Calculations on rhombohedral YAgO2 (R-3m) with fully quasi-harmonic phonons in HSE06 (with r2SCAN's k-mesh correction) yield a mean linear thermal expansion at 300 K in the full quasi-harmonic approximation by HSE06 of 4.8 10⁻⁶/K. Calculations on zinc rhodate spinel with fully quasi-harmonic phonons in HSE06 (with r2SCAN's k-mesh correction) yield a mean linear thermal expansion at 300 K in the full quasi-harmonic approximation by HSE06 of 5.0 10⁻⁶/K. With fully quasi-harmonic phonons in HSE06 (with r2SCAN's k-mesh correction), we obtain for tetragonal hafnium orthosilicate (I41/amd) a mean linear thermal expansion at 300 K in the full quasi-harmonic approximation by HSE06 of 2.9 10⁻⁶/K. Measurements on HfSiO4 (I41/amd) find a linear thermal expansion coefficient of 3.6 10⁻⁶/K (298 to 1573 K, XRD). Calculations on cubic Mg4P6N12Te (I-43m) with fully quasi-harmonic phonons in HSE06 (with r2SCAN's k-mesh correction) yield a mean linear thermal expansion at 300 K in the full quasi-harmonic approximation by HSE06 of 2.4 10⁻⁶/K. With fully quasi-harmonic phonons in HSE06 (with r2SCAN's k-mesh correction), we obtain for rutile germanium oxide a mean linear thermal expansion at 300 K in the full quasi-harmonic approximation by HSE06 of 5.3 10⁻⁶/K. When it is measured, the linear thermal expansion coefficient is 4.51 10⁻⁶/K (tetragonal, 300 K, directional average). With fully quasi-harmonic phonons in HSE06 (with r2SCAN's k-mesh correction), we obtain for orthorhombic Zn3WN4 (Pmn21) a mean linear thermal expansion at 300 K in the full quasi-harmonic approximation by HSE06 of 5.6 10⁻⁶/K. With fully quasi-harmonic phonons in HSE06 (with r2SCAN's k-mesh correction), we obtain for monoclinic praseodymium orthoborate (C2/c) a mean linear thermal expansion at 300 K in the full quasi-harmonic approximation by HSE06 of 6.7 10⁻⁶/K. With fully quasi-harmonic phonons in HSE06 (with r2SCAN's k-mesh correction), we obtain for rhombohedral BeB2O4 (R-3) a mean linear thermal expansion at 300 K in the full quasi-harmonic approximation by HSE06 of 2.6 10⁻⁶/K. Calculations on rhombohedral B3O3N (R32) with fully quasi-harmonic phonons in HSE06 (with r2SCAN's k-mesh correction) yield a mean linear thermal expansion at 300 K in the full quasi-harmonic approximation by HSE06 of 13.6 10⁻⁶/K. Calculations on cubic Sr6Mg23Cd (Fm-3m) with fully quasi-harmonic phonons in HSE06 (with r2SCAN's k-mesh correction) yield a mean linear thermal expansion at 300 K in the full quasi-harmonic approximation by HSE06 of 23.0 10⁻⁶/K. Calculations on tetragonal CuCdBeAlTe4 (I-4) with fully quasi-harmonic phonons in HSE06 (with r2SCAN's k-mesh correction) yield a mean linear thermal expansion at 300 K in the full quasi-harmonic approximation by HSE06 of 9.6 10⁻⁶/K. With fully quasi-harmonic phonons in HSE06 (with r2SCAN's k-mesh correction), we obtain for hexagonal Cu3Ga (P63/mmc) a mean linear thermal expansion at 300 K in the full quasi-harmonic approximation by HSE06 of 22.6 10⁻⁶/K. With fully quasi-harmonic phonons in HSE06 (with r2SCAN's k-mesh correction), we obtain for orthorhombic Y3GaTe6 (Cmc21) a mean linear thermal expansion at 300 K in the full quasi-harmonic approximation by HSE06 of 12.9 10⁻⁶/K. With fully quasi-harmonic phonons in HSE06 (with r2SCAN's k-mesh correction), we obtain for monoclinic AlSi2ON3 (P21/m) a mean linear thermal expansion at 300 K in the full quasi-harmonic approximation by HSE06 of 1.1 10⁻⁶/K. Measurements on AlSi2ON3 (β-sialon, P63/m) find a linear thermal expansion coefficient of 3 10⁻⁶/K (ceramic). Calculations on orthorhombic MnGeO4 (Cmmm) with HSE06 yield a mean linear thermal expansion at 300 K in the full quasi-harmonic approximation by HSE06 of 5.3 10⁻⁶/K and a share of the positive part of the expansion at 300 K that modes with a negative Grüneisen parameter cancel, by HSE06 of 0.00 %. Calculations on beta-brass (CuZn) with fully quasi-harmonic phonons in HSE06 (with r2SCAN's k-mesh correction) yield a mean linear thermal expansion at 300 K in the full quasi-harmonic approximation by HSE06 of 24.4 10⁻⁶/K.